Relaxed structures from a DFT study of Sc on Dy's site in Dy2O3 (Ia-3)

They can include metastable forms and reference structures, such as a clean host or a free molecule. Learned potentials proposed many of the starting structures, and made any amorphous part.

A periodic cell (Dy63O96Sc, charge +2), relaxed in r2SCAN:
160
Lattice="-10.5989 -10.5989 0 -10.5989 0 -10.5989 0 -10.5989 -10.5989" pbc="T T T"
O -12.084 -11.897 -20.145
O -14.853 -14.374 -19.826
O -17.273 -16.957 -19.734
Dy -13.582 -15.893 -18.543
Dy -12.918 -10.602 -18.522
Dy -15.909 -13.246 -18.202
Dy -10.576 -7.972 -18.215
O -17.278 -14.859 -17.401
O -14.533 -11.65 -17.389
O -9.228 -9.57 -17.384
O -16.949 -19.707 -17.284
O -14.849 -17.393 -17.282
O -11.651 -12.102 -17.267
O -19.705 -17.283 -16.958
O -12.09 -9.232 -16.96
O -14.408 -14.528 -16.95
Dy -15.906 -21.192 -15.902
Dy -13.251 -18.208 -15.898
Dy -21.191 -15.944 -15.94
Dy -15.893 -15.911 -15.902
Dy -10.6 -15.898 -15.881
Dy -18.524 -13.615 -15.923
Dy -13.253 -12.921 -15.886
Dy -15.891 -10.61 -15.914
Dy -10.601 -10.607 -15.882
Dy -7.943 -8.299 -15.896
O -14.391 -19.832 -14.851
O -17.395 -17.276 -14.856
O -14.413 -9.235 -14.857
O -12.1 -14.54 -14.846
O -9.109 -11.968 -14.845
O -11.669 -6.82 -14.556
O -11.642 -17.428 -14.513
O -16.949 -14.413 -14.53
O -14.872 -12.097 -14.521
O -9.557 -9.092 -14.522
O -14.526 -16.95 -14.412
O -19.829 -14.878 -14.449
O -9.224 -14.859 -14.381
O -11.98 -11.65 -14.391
O -6.67 -9.557 -14.408
Dy -15.892 -18.553 -13.595
Dy -10.603 -13.255 -13.579
Dy -18.205 -15.906 -13.255
Dy -12.992 -5.395 -13.343
Dy -12.908 -15.918 -13.246
Dy -13.597 -10.601 -13.247
Dy -8.291 -10.597 -13.247
Dy -2.982 -10.606 -13.243
Dy -10.627 -18.61 -12.879
Dy -15.921 -13.261 -12.905
Dy -5.285 -13.246 -12.905
Dy -10.588 -7.932 -12.914
O -9.225 -17.037 -12.102
O -14.537 -14.855 -12.107
O -17.405 -11.685 -12.077
O -6.666 -11.652 -12.106
O -11.98 -9.502 -12.103
O -9.23 -6.316 -12.079
O -11.946 -20.267 -11.997
O -11.645 -14.427 -11.97
O -9.555 -12.09 -11.97
O -14.866 -9.105 -11.968
O -4.233 -9.1 -11.976
O -6.348 -6.802 -11.977
O -12.09 -6.539 -11.654
O -11.095 -3.186 -11.679
O -10.119 -2.017 -11.686
O -12.094 -17.315 -11.645
O -17.409 -14.536 -11.63
O -6.753 -14.538 -11.648
O -14.445 -11.974 -11.649
O -3.816 -11.955 -11.631
O -9.106 -9.21 -11.649
Dy -7.963 -18.258 -10.594
Dy -10.603 -15.921 -10.609
Dy -13.255 -13.596 -10.609
Dy -7.945 -12.913 -10.607
Dy -15.908 -10.6 -10.597
Dy -10.597 -10.591 -10.61
Dy -5.315 -10.587 -10.605
Dy -13.249 -8.268 -10.605
Dy -2.653 -8.319 -10.589
Dy -7.932 -7.608 -10.601
Dy -15.887 -5.311 -10.598
Dy -5.293 -5.312 -10.601
Dy -18.527 -12.946 -10.53
Sc -0.115 -10.548 -10.48
Dy -10.522 -5.319 -10.522
Dy -13.292 -2.9 -10.517
O -9.101 -14.541 -9.574
O -12.1 -11.967 -9.571
O -17.389 -9.241 -9.553
O -6.798 -9.223 -9.556
O -14.396 -6.661 -9.552
O -3.797 -6.683 -9.557
O -9.069 -3.927 -9.482
O -0.978 -9.166 -9.252
O -9.544 -17.418 -9.235
O -14.856 -14.405 -9.229
O -16.967 -12.119 -9.222
O -6.344 -12.09 -9.23
O -11.651 -9.081 -9.239
O -9.553 -6.773 -9.225
O -9.276 -0.972 -9.205
O -11.971 -14.864 -9.12
O -9.227 -11.645 -9.116
O -14.526 -9.554 -9.132
O -3.92 -9.556 -9.097
O -6.67 -6.345 -9.096
O -11.972 -4.22 -9.138
Dy -10.6 -13.254 -8.312
Dy -15.896 -7.952 -8.294
Dy -5.299 -7.95 -8.291
Dy -10.592 -2.617 -8.301
Dy -8.288 -15.907 -7.974
Dy -18.228 -10.592 -7.955
Dy -12.908 -10.598 -7.974
Dy -7.612 -10.599 -7.96
Dy -2.991 -5.304 -7.962
Dy -8.267 -5.296 -7.907
Dy -10.61 -7.938 -7.612
Dy -5.3 -2.653 -7.604
O -14.524 -11.644 -6.804
O -9.23 -9.54 -6.81
O -1.369 -6.368 -6.821
O -11.968 -6.332 -6.798
O -6.665 -4.248 -6.779
O -9.565 -14.412 -6.678
O -11.634 -12.095 -6.679
O -6.346 -9.102 -6.669
O -4.257 -6.799 -6.674
O -9.556 -3.786 -6.657
O -12.09 -9.223 -6.361
O -6.803 -1.371 -6.353
O -6.811 -11.971 -6.34
O -9.107 -6.669 -6.343
O -3.797 -3.934 -6.339
Dy -13.279 -12.888 -5.327
Dy -10.609 -10.561 -5.341
Dy -7.95 -8.268 -5.327
Dy -2.657 -7.646 -5.344
Dy -5.318 -5.299 -5.317
Dy -7.952 -2.982 -5.28
O -6.792 -6.676 -4.253
O -9.081 -11.961 -4.182
O -1.52 -3.94 -4.186
O -11.975 -11.62 -3.861
O -9.541 -9.093 -3.933
O -6.332 -3.817 -3.915
O -4.25 -1.493 -3.926
O -6.679 -9.547 -3.794
O -3.942 -6.37 -3.81
Dy -10.603 -13.243 -3.212
Dy -5.306 -7.96 -2.989
Dy -8.241 -10.516 -2.711
Dy -7.61 -5.317 -2.643
O -3.776 -4.205 -1.47
O -6.341 -6.815 -1.365
O -9.184 -9.428 -0.984

A periodic cell (Dy63O96Sc), relaxed in r2SCAN:
160
Lattice="-10.5989 -10.5989 0 -10.5989 0 -10.5989 0 -10.5989 -10.5989" pbc="T T T"
O -12.031 -11.934 -20.232
O -14.847 -14.392 -19.83
O -17.274 -16.945 -19.701
Dy -12.873 -10.613 -18.579
Dy -13.586 -15.889 -18.55
Dy -15.898 -13.246 -18.207
Dy -10.587 -7.962 -18.22
O -17.272 -14.849 -17.39
O -14.518 -11.641 -17.405
O -9.224 -9.553 -17.385
O -16.944 -19.702 -17.273
O -14.85 -17.39 -17.272
O -11.639 -12.095 -17.291
O -12.095 -9.229 -16.969
O -19.702 -17.274 -16.944
O -14.403 -14.524 -16.945
Dy -13.246 -18.206 -15.898
Dy -15.898 -15.898 -15.898
Dy -18.55 -13.586 -15.889
Dy -13.248 -12.904 -15.907
Dy -10.6 -10.597 -15.902
Dy -7.946 -8.291 -15.896
O -12.099 -14.528 -14.855
O -9.107 -11.97 -14.854
O -14.4 -9.229 -14.854
O -14.392 -19.83 -14.846
O -17.39 -17.272 -14.849
O -11.641 -17.405 -14.518
O -16.945 -14.403 -14.524
O -14.855 -12.099 -14.528
O -9.555 -9.104 -14.525
O -11.644 -6.799 -14.529
O -14.524 -16.945 -14.404
O -9.228 -14.854 -14.399
O -19.83 -14.847 -14.392
O -11.974 -11.643 -14.41
O -6.668 -9.554 -14.398
Dy -15.889 -18.55 -13.586
Dy -10.602 -13.249 -13.594
Dy -12.907 -5.302 -13.251
Dy -18.206 -15.898 -13.246
Dy -12.904 -15.907 -13.248
Dy -13.594 -10.602 -13.249
Dy -8.293 -10.599 -13.248
Dy -2.976 -10.61 -13.235
Dy -10.613 -18.579 -12.873
Dy -5.302 -13.252 -12.906
Dy -15.907 -13.249 -12.903
Dy -10.599 -7.95 -12.905
O -9.23 -16.969 -12.096
O -14.528 -14.855 -12.099
O -17.29 -11.639 -12.096
O -6.672 -11.642 -12.094
O -11.972 -9.557 -12.096
O -9.227 -6.344 -12.091
O -11.934 -20.232 -12.03
O -11.643 -14.41 -11.974
O -9.557 -12.096 -11.972
O -14.854 -9.107 -11.97
O -4.229 -9.102 -11.967
O -6.343 -6.797 -11.969
O -11.645 -3.813 -11.974
O -20.232 -12.031 -11.935
O -12.096 -17.291 -11.639
O -17.405 -14.518 -11.641
O -6.799 -14.529 -11.643
O -14.409 -11.974 -11.643
O -3.812 -11.974 -11.644
O -9.101 -9.225 -11.641
O -12.094 -6.673 -11.642
Dy -7.962 -18.221 -10.588
Dy -10.597 -15.902 -10.6
Dy -13.249 -13.594 -10.602
Dy -18.58 -12.872 -10.613
Dy -7.949 -12.905 -10.598
Dy -15.901 -10.601 -10.597
Dy -10.598 -10.598 -10.598
Dy -5.296 -10.597 -10.6
Sc 0.001 -10.596 -10.596
Dy -13.248 -8.293 -10.599
Dy -2.618 -8.325 -10.586
Dy -7.948 -7.603 -10.596
Dy -10.6 -5.296 -10.597
Dy -5.299 -5.3 -10.598
Dy -13.235 -2.977 -10.609
O -9.104 -14.525 -9.555
O -12.096 -11.972 -9.557
O -17.385 -9.224 -9.554
O -6.788 -9.223 -9.554
O -14.398 -6.669 -9.553
O -3.791 -6.68 -9.555
O -9.102 -3.906 -9.558
O -0.963 -9.169 -9.265
O -9.553 -17.385 -9.224
O -14.854 -14.4 -9.228
O -16.969 -12.095 -9.229
O -6.344 -12.091 -9.227
O -11.64 -9.101 -9.225
O -9.554 -6.788 -9.223
O -9.265 -0.964 -9.168
O -11.97 -14.854 -9.106
O -9.225 -11.641 -9.101
O -14.525 -9.556 -9.103
O -3.906 -9.558 -9.102
O -6.669 -6.342 -9.098
O -11.968 -4.229 -9.102
Dy -10.599 -13.248 -8.293
Dy -15.896 -7.946 -8.291
Dy -5.29 -7.949 -8.294
Dy -10.585 -2.618 -8.325
Dy -18.221 -10.587 -7.962
Dy -2.991 -5.299 -7.951
Dy -8.291 -15.896 -7.946
Dy -12.904 -10.599 -7.95
Dy -7.603 -10.595 -7.948
Dy -8.294 -5.29 -7.949
Dy -10.595 -7.948 -7.603
Dy -5.308 -2.647 -7.611
O -14.529 -11.644 -6.799
O -9.224 -9.554 -6.788
O -1.367 -6.35 -6.805
O -11.968 -6.342 -6.797
O -6.674 -4.252 -6.794
O -9.554 -14.399 -6.668
O -11.642 -12.094 -6.673
O -6.342 -9.098 -6.668
O -4.252 -6.794 -6.674
O -9.555 -3.791 -6.679
O -6.805 -1.367 -6.351
O -6.797 -11.969 -6.343
O -12.091 -9.227 -6.344
O -9.098 -6.669 -6.342
O -3.807 -3.926 -6.348
Dy -13.251 -12.907 -5.302
Dy -10.598 -10.6 -5.296
Dy -5.299 -10.599 -5.298
Dy -7.949 -8.294 -5.29
Dy -2.647 -7.611 -5.308
Dy -10.598 -5.298 -5.299
Dy -5.3 -5.3 -5.3
Dy 0 -5.299 -5.298
Dy -7.951 -2.991 -5.299
Dy -5.298 0 -5.299
O -6.794 -6.674 -4.252
O -1.496 -3.924 -4.253
O -9.102 -11.968 -4.229
O -9.558 -9.102 -3.906
O -6.347 -3.808 -3.926
O -4.253 -1.497 -3.924
O -11.974 -11.644 -3.812
O -6.68 -9.556 -3.791
O -3.926 -6.348 -3.808
Dy -10.609 -13.236 -2.976
Dy -5.299 -7.952 -2.99
Dy -8.325 -10.586 -2.618
Dy -7.611 -5.308 -2.647
O -3.924 -4.254 -1.496
O -6.35 -6.805 -1.367
O -9.169 -9.264 -0.963
Dy -5.299 -5.299 0.001

A periodic cell (Dy31O48Sc, charge +2), relaxed in r2SCAN with forces of up to 0.17 eV/Å left:
80
Lattice="0 0 -10.5989 0 10.5989 0 10.5989 0 0" pbc="T T T"
Dy 5.319 0.032 -10.596
Dy 2.675 2.991 -10.557
Dy 0.024 5.29 -10.576
Dy 5.338 5.282 -10.589
Dy 7.908 2.358 -10.499
Dy 2.852 8.212 -10.438
Sc 0.041 0.094 -10.347
O 9.199 9.307 -9.582
O 3.837 1.371 -9.536
O 6.829 3.914 -9.521
O 1.519 6.667 -9.549
O 9.597 1.493 -9.28
O 1.406 9.578 -9.286
O 1.058 3.816 -9.206
O 6.368 6.804 -9.223
O 4.327 9.103 -9.192
O 6.669 1.045 -9.095
O 3.958 4.263 -9.071
O 9.245 6.375 -9.107
Dy 0.019 7.955 -8.318
Dy 5.298 2.657 -8.243
Dy 3.004 0.027 -7.936
Dy 2.324 5.299 -7.914
Dy 7.634 5.312 -7.923
Dy 8.296 10.589 -7.94
Dy 0.021 2.667 -7.595
Dy 5.315 7.92 -7.568
O 1.376 1.026 -6.813
O 9.244 4.254 -6.785
O 3.925 6.346 -6.758
O 6.671 9.554 -6.797
O 4.246 1.486 -6.66
O 6.365 3.8 -6.653
O 1.052 6.813 -6.661
O 9.572 9.103 -6.713
O 9.119 1.368 -6.367
O 1.505 3.919 -6.329
O 6.791 6.648 -6.344
O 3.778 9.23 -6.342
Dy 7.934 8.283 -5.358
Dy 2.663 2.32 -5.293
Dy 7.966 2.978 -5.295
Dy 0.021 5.293 -5.289
Dy 5.306 5.286 -5.283
Dy 2.642 7.613 -5.256
Dy 5.282 10.588 -5.299
Dy 10.595 10.596 -5.312
O 6.793 1.346 -4.259
O 3.825 3.905 -4.232
O 9.093 6.673 -4.246
O 1.479 9.224 -4.124
O 1.062 1.519 -3.928
O 9.583 3.789 -3.908
O 4.249 6.773 -3.903
O 6.314 9.076 -3.931
O 9.143 9.542 -3.948
O 3.918 1.035 -3.757
O 6.697 4.24 -3.788
O 1.355 6.35 -3.769
Dy 10.456 7.948 -3.065
Dy 5.333 2.649 -2.978
Dy 7.565 10.5 -2.723
Dy 2.288 0.094 -2.64
Dy 3.003 5.283 -2.645
Dy 8.306 5.261 -2.64
Dy 0.089 2.674 -2.293
Dy 5.286 7.913 -2.297
O 10.524 9.927 -1.696
O 9.584 0.513 -1.647
O 1.396 4.236 -1.484
O 6.71 6.346 -1.485
O 6.502 1.482 -1.375
O 9.605 6.798 -1.365
O 3.766 9.494 -1.435
O 4.29 3.771 -1.349
O 9.137 3.812 -1.055
O 6.74 9.215 -1.054
O 3.844 6.633 -1.013
O 1.475 1.361 -0.922
Dy 7.973 7.643 -0.003

A periodic cell (Dy31O48Sc, charge +2), relaxed in HSE06 with forces of up to 0.39 eV/Å left:
80
Lattice="0 0 -10.5989 0 10.5989 0 10.5989 0 0" pbc="T T T"
Dy 2.675 8.252 -10.557
Sc 10.484 0.067 -10.496
Dy 0.08 5.268 -10.55
Dy 7.908 7.707 -10.542
O 3.807 1.365 -9.567
O 6.817 3.93 -9.568
O 9.127 9.326 -9.59
O 1.539 6.665 -9.513
O 9.636 1.445 -9.286
O 1.314 9.654 -9.251
O 1.052 3.808 -9.248
O 9.229 6.374 -9.169
O 6.344 6.831 -9.243
O 4.232 9.087 -9.241
O 6.684 1.046 -9.131
O 3.926 4.244 -9.136
Dy 5.305 2.651 -8.309
Dy 0.014 7.988 -8.341
Dy 2.964 0.01 -7.983
Dy 8.286 0.001 -7.958
Dy 7.619 5.309 -7.971
Dy 2.335 5.299 -7.941
Dy 0.014 2.642 -7.632
Dy 5.287 7.953 -7.613
O 1.372 1.047 -6.811
O 9.234 4.248 -6.837
O 3.929 6.348 -6.798
O 6.669 9.552 -6.813
O 4.249 1.499 -6.693
O 6.346 3.804 -6.696
O 1.028 6.816 -6.671
O 9.563 9.096 -6.687
O 9.112 1.373 -6.387
O 1.494 3.922 -6.366
O 6.803 6.668 -6.357
O 3.776 9.236 -6.361
Dy 7.941 2.959 -5.354
Dy 5.3 0 -5.328
Dy 10.593 0.034 -5.336
Dy 2.656 2.326 -5.331
Dy 0.004 5.259 -5.333
Dy 5.291 5.294 -5.332
Dy 2.672 7.601 -5.313
Dy 7.919 8.297 -5.325
O 6.801 1.361 -4.266
O 3.809 3.923 -4.269
O 9.077 6.649 -4.185
O 1.516 9.246 -4.181
O 1.053 1.522 -3.933
O 9.535 3.744 -3.948
O 4.262 6.78 -3.93
O 6.334 9.104 -3.933
O 9.219 9.578 -3.862
O 3.924 1.05 -3.804
O 6.66 4.232 -3.825
O 1.369 6.32 -3.835
Dy 10.591 7.957 -3.211
Dy 5.301 2.639 -3.004
Dy 2.357 0.09 -2.711
Dy 8.208 5.189 -2.745
Dy 2.99 5.274 -2.662
Dy 7.616 10.592 -2.651
Dy 10.579 2.599 -2.29
Dy 5.297 7.943 -2.316
O 1.366 4.193 -1.505
O 6.814 6.395 -1.489
O 3.808 9.512 -1.502
O 9.261 0.959 -1.406
O 6.363 1.507 -1.384
O 4.254 3.777 -1.38
O 9.11 4.012 -1.059
O 3.825 6.654 -1.05
O 10.118 7.421 -1.076
O 0.469 8.577 -1.083
O 6.747 9.245 -1.05
O 1.402 1.178 -0.977
Dy 5.281 0.016 -0.015
Dy 7.956 2.3 -0.002
Dy 2.648 2.942 -0.01
Dy 5.317 5.282 -0.011

A periodic cell (Dy31O48Sc), relaxed in HSE06:
80
Lattice="0 0 -10.5989 0 10.5989 0 10.5989 0 0" pbc="T T T"
Dy 7.986 2.268 -10.583
Dy 2.634 2.975 -10.589
O 9.176 9.273 -9.653
O 3.817 1.376 -9.556
O 6.811 3.921 -9.561
O 1.496 6.692 -9.566
O 9.655 1.418 -9.278
O 1.045 3.818 -9.226
O 6.351 6.809 -9.238
O 4.226 9.105 -9.237
O 1.322 9.655 -9.182
O 6.692 1.036 -9.104
O 3.926 4.251 -9.1
O 9.233 6.373 -9.106
Dy 5.311 2.65 -8.293
Dy 0.018 7.987 -8.332
Dy 2.973 0.013 -7.965
Dy 2.306 5.313 -7.951
Dy 7.616 5.305 -7.959
Dy 8.328 10.582 -7.989
Dy 0.012 2.636 -7.627
Dy 5.29 7.956 -7.62
O 1.374 1.046 -6.781
O 9.235 4.248 -6.811
O 3.926 6.35 -6.796
O 6.677 9.557 -6.817
O 4.25 1.501 -6.673
O 6.349 3.806 -6.675
O 1.04 6.812 -6.679
O 9.562 9.1 -6.694
O 9.104 1.365 -6.375
O 6.792 6.672 -6.355
O 3.789 9.235 -6.354
O 1.501 3.927 -6.35
Dy 5.298 0 -5.303
Dy 2.65 2.307 -5.287
Dy 7.954 2.982 -5.31
Dy 5.299 5.3 -5.301
Dy 10.598 5.298 -5.301
Dy 2.642 7.615 -5.295
Dy 7.946 8.291 -5.314
Dy -0.001 10.597 -5.301
O 3.805 3.927 -4.25
O 9.096 6.67 -4.256
O 6.808 1.362 -4.249
O 1.494 9.233 -4.229
O 1.035 1.497 -3.908
O 9.556 3.784 -3.924
O 4.246 6.793 -3.929
O 6.345 9.098 -3.931
O 3.921 1.04 -3.789
O 6.67 4.246 -3.808
O 1.361 6.351 -3.792
O 9.223 9.553 -3.821
Dy 5.304 2.642 -2.985
Dy 10.583 7.964 -2.976
Dy 8.289 5.287 -2.655
Dy 2.268 0.017 -2.615
Dy 2.98 5.292 -2.646
Dy 7.624 10.583 -2.637
Dy 10.58 2.612 -2.273
Dy 5.286 7.948 -2.311
O 1.363 4.226 -1.498
O 6.669 6.345 -1.504
O 3.906 9.563 -1.5
O 9.273 0.947 -1.424
O 6.372 1.496 -1.368
O 4.247 3.791 -1.366
O 9.552 6.778 -1.378
O 0.948 9.177 -1.328
O 9.099 3.907 -1.039
O 3.784 6.678 -1.044
O 6.778 9.223 -1.047
O 1.417 1.322 -0.947
Dy 5.298 0.001 -0.003
Sc 10.597 0.003 0
Dy 5.298 5.3 -0.001
Dy 10.598 5.298 -0.002
Dy 7.963 7.624 -0.017
Dy 2.611 8.329 -0.019

A periodic cell (Dy31O48Sc, charge -2), relaxed in HSE06:
80
Lattice="0 0 -10.5989 0 10.5989 0 10.5989 0 0" pbc="T T T"
Dy 7.989 2.287 -10.588
Dy 7.967 7.652 -10.595
Sc 0.138 0.138 -10.461
Dy 2.505 2.894 -10.412
O 3.99 1.413 -9.678
O 6.812 3.941 -9.557
O 1.509 6.711 -9.56
O 9.175 9.285 -9.595
O 9.557 1.447 -9.257
O 0.921 3.99 -9.186
O 6.337 6.832 -9.234
O 4.236 9.137 -9.24
O 1.341 9.558 -9.152
O 6.711 1.039 -9.089
O 3.909 4.282 -9.085
O 9.219 6.397 -9.107
Dy 5.31 2.665 -8.315
Dy 0.011 7.989 -8.312
Dy 2.894 0.187 -8.094
Dy 7.624 5.317 -7.95
Dy 8.329 10.59 -7.969
Dy 2.284 5.31 -7.934
Dy 0.186 2.505 -7.705
Dy 5.257 7.988 -7.61
O 9.236 4.279 -6.81
O 3.921 6.357 -6.786
O 6.677 9.554 -6.81
O 4.282 1.514 -6.69
O 6.357 3.813 -6.678
O 1.041 6.812 -6.659
O 9.557 9.091 -6.657
O 1.413 0.921 -6.609
O 9.136 1.359 -6.363
O 1.514 3.909 -6.317
O 6.783 6.679 -6.343
O 3.789 9.236 -6.32
Dy 2.665 2.284 -5.289
Dy 7.988 2.989 -5.341
Dy 5.292 5.293 -5.306
Dy 10.595 5.278 -5.315
Dy 2.649 7.625 -5.282
Dy 7.945 8.283 -5.301
Dy 5.284 10.595 -5.321
Dy 10.584 -0.001 -5.249
O 6.832 1.365 -4.262
O 9.099 6.666 -4.251
O 3.813 3.921 -4.242
O 1.492 9.219 -4.202
O 1.039 1.509 -3.888
O 9.553 3.789 -3.922
O 4.256 6.783 -3.92
O 6.348 9.1 -3.933
O 3.94 1.042 -3.786
O 6.679 4.256 -3.816
O 1.365 6.337 -3.767
O 9.218 9.521 -3.78
Dy 5.317 2.649 -2.974
Dy 0.004 7.967 -2.947
Dy 8.282 5.298 -2.654
Dy 2.286 0.011 -2.61
Dy 7.652 0.005 -2.632
Dy 2.989 5.258 -2.611
Dy 10.589 2.63 -2.271
Dy 5.298 7.946 -2.316
O 1.359 4.236 -1.462
O 6.666 6.348 -1.499
O 3.941 9.558 -1.508
O 9.285 1.004 -1.424
O 6.397 1.492 -1.38
O 4.278 3.79 -1.363
O 9.521 6.819 -1.381
O 1.003 9.175 -1.314
O 6.819 9.218 -1.078
O 1.446 1.342 -1.041
O 9.09 3.942 -1.041
O 3.788 6.677 -1.045
Dy 5.278 5.284 -0.004
Dy 10.598 5.35 -0.014
Dy 2.629 8.329 -0.009
Dy 5.349 10.585 -0.001

A periodic cell (Dy31O48Sc, charge +1, net moment 1 μB), relaxed in HSE06:
80
Lattice="0 0 -10.5989 0 10.5989 0 10.5989 0 0" pbc="T T T"
Dy 2.634 2.959 -10.591
Dy 5.288 5.302 -10.598
O 3.831 1.369 -9.555
O 6.802 3.925 -9.567
O 1.493 6.674 -9.559
O 9.174 9.367 -9.637
O 9.752 1.484 -9.329
O 0.981 3.756 -9.223
O 6.349 6.812 -9.238
O 4.23 9.1 -9.235
O 1.327 9.646 -9.204
O 6.737 1.054 -9.114
O 3.901 4.241 -9.101
O 9.229 6.409 -9.102
Dy 5.308 2.657 -8.292
Dy 0.021 7.995 -8.32
Dy 2.972 0.012 -7.967
Dy 7.614 5.314 -7.959
Dy 2.303 5.314 -7.945
Dy 8.251 10.535 -7.916
Dy 5.273 7.936 -7.62
Dy 0.046 2.682 -7.518
O 1.378 1.04 -6.767
O 9.231 4.267 -6.789
O 3.91 6.339 -6.801
O 6.668 9.546 -6.814
O 4.256 1.494 -6.674
O 6.349 3.81 -6.679
O 1.035 6.818 -6.679
O 9.542 9.091 -6.683
O 9.093 1.367 -6.428
O 6.782 6.671 -6.354
O 3.789 9.23 -6.356
O 1.504 3.935 -6.33
Dy 2.662 2.299 -5.279
Dy 7.941 2.99 -5.304
Dy 5.292 5.297 -5.301
Dy 10.592 5.315 -5.281
Dy 2.642 7.614 -5.291
Dy 7.939 8.267 -5.293
Dy 0 10.587 -5.294
Dy 5.282 10.594 -5.289
O 6.807 1.359 -4.259
O 3.801 3.923 -4.248
O 9.091 6.668 -4.241
O 1.488 9.232 -4.234
O 1.035 1.49 -3.91
O 9.553 3.783 -3.921
O 4.244 6.789 -3.929
O 6.343 9.094 -3.932
O 3.922 1.036 -3.789
O 6.669 4.249 -3.808
O 1.36 6.353 -3.786
O 9.222 9.549 -3.818
Dy 5.297 2.651 -2.992
Dy 10.58 7.951 -2.98
Dy 2.284 0.007 -2.632
Dy 2.974 5.286 -2.642
Dy 8.281 5.288 -2.646
Dy 7.625 10.581 -2.648
Dy 10.58 2.611 -2.277
Dy 5.286 7.941 -2.312
O 1.358 4.22 -1.482
O 6.675 6.354 -1.486
O 3.908 9.556 -1.494
O 9.271 0.949 -1.413
O 6.355 1.496 -1.379
O 4.242 3.782 -1.361
O 9.546 6.787 -1.367
O 0.959 9.154 -1.338
O 6.78 9.23 -1.052
O 1.422 1.299 -0.956
O 9.093 3.906 -1.038
O 3.786 6.67 -1.047
Dy 7.917 2.295 -0.051
Sc 0.064 10.521 -0.094
Dy 10.584 5.305 -0.002
Dy 7.952 7.643 -0.014
Dy 2.631 8.307 -0.013
Dy 5.295 10.587 -0.003

A periodic cell (Dy31O48Sc, charge +2), relaxed in DD-RSH-CAM with forces of up to 0.23 eV/Å left:
80
Lattice="0 0 -10.5989 0 10.5989 0 10.5989 0 0" pbc="T T T"
Dy 0.082 5.271 -10.551
Dy 2.67 8.259 -10.56
Sc 10.486 0.068 -10.496
Dy 7.914 7.707 -10.546
O 3.815 1.368 -9.565
O 6.813 3.929 -9.565
O 9.131 9.33 -9.593
O 1.539 6.668 -9.508
O 9.636 1.444 -9.286
O 1.31 9.659 -9.256
O 1.055 3.817 -9.248
O 9.23 6.376 -9.175
O 6.348 6.829 -9.242
O 4.225 9.09 -9.239
O 6.686 1.048 -9.133
O 3.927 4.245 -9.136
Dy 5.305 2.652 -8.305
Dy 0.011 7.988 -8.343
Dy 2.962 0.015 -7.984
Dy 8.289 0.001 -7.959
Dy 7.623 5.309 -7.973
Dy 2.337 5.3 -7.937
Dy 0.016 2.642 -7.636
Dy 5.287 7.954 -7.615
O 1.371 1.048 -6.803
O 9.235 4.246 -6.833
O 3.929 6.353 -6.795
O 6.669 9.55 -6.812
O 4.248 1.496 -6.693
O 6.349 3.809 -6.697
O 1.031 6.816 -6.672
O 9.561 9.097 -6.69
O 9.117 1.374 -6.393
O 1.491 3.922 -6.367
O 6.799 6.667 -6.36
O 3.776 9.236 -6.366
Dy 7.939 2.954 -5.358
Dy 10.591 0.032 -5.334
Dy 2.659 2.328 -5.333
Dy 0.005 5.261 -5.331
Dy 5.29 5.293 -5.333
Dy 2.671 7.603 -5.312
Dy 7.918 8.294 -5.329
Dy 5.299 10.597 -5.328
O 6.798 1.36 -4.266
O 3.812 3.92 -4.268
O 9.076 6.645 -4.179
O 1.512 9.245 -4.177
O 1.054 1.521 -3.931
O 9.532 3.742 -3.95
O 4.261 6.777 -3.931
O 6.336 9.104 -3.933
O 9.216 9.573 -3.868
O 3.923 1.053 -3.807
O 6.658 4.226 -3.833
O 1.371 6.322 -3.835
Dy 10.589 7.955 -3.204
Dy 5.303 2.637 -3.001
Dy 2.357 0.089 -2.713
Dy 8.201 5.178 -2.749
Dy 2.992 5.274 -2.663
Dy 7.617 10.589 -2.651
Dy 10.577 2.598 -2.287
Dy 5.295 7.941 -2.319
O 1.371 4.186 -1.502
O 6.815 6.395 -1.492
O 3.809 9.514 -1.503
O 9.26 0.954 -1.398
O 6.368 1.502 -1.384
O 4.251 3.778 -1.379
O 9.113 4.01 -1.064
O 3.826 6.655 -1.05
O 10.131 7.442 -1.062
O 0.457 8.579 -1.075
O 6.742 9.242 -1.052
O 1.397 1.174 -0.979
Dy 5.279 0.015 -0.015
Dy 7.956 2.301 -0.001
Dy 2.649 2.94 -0.003
Dy 5.32 5.283 -0.012
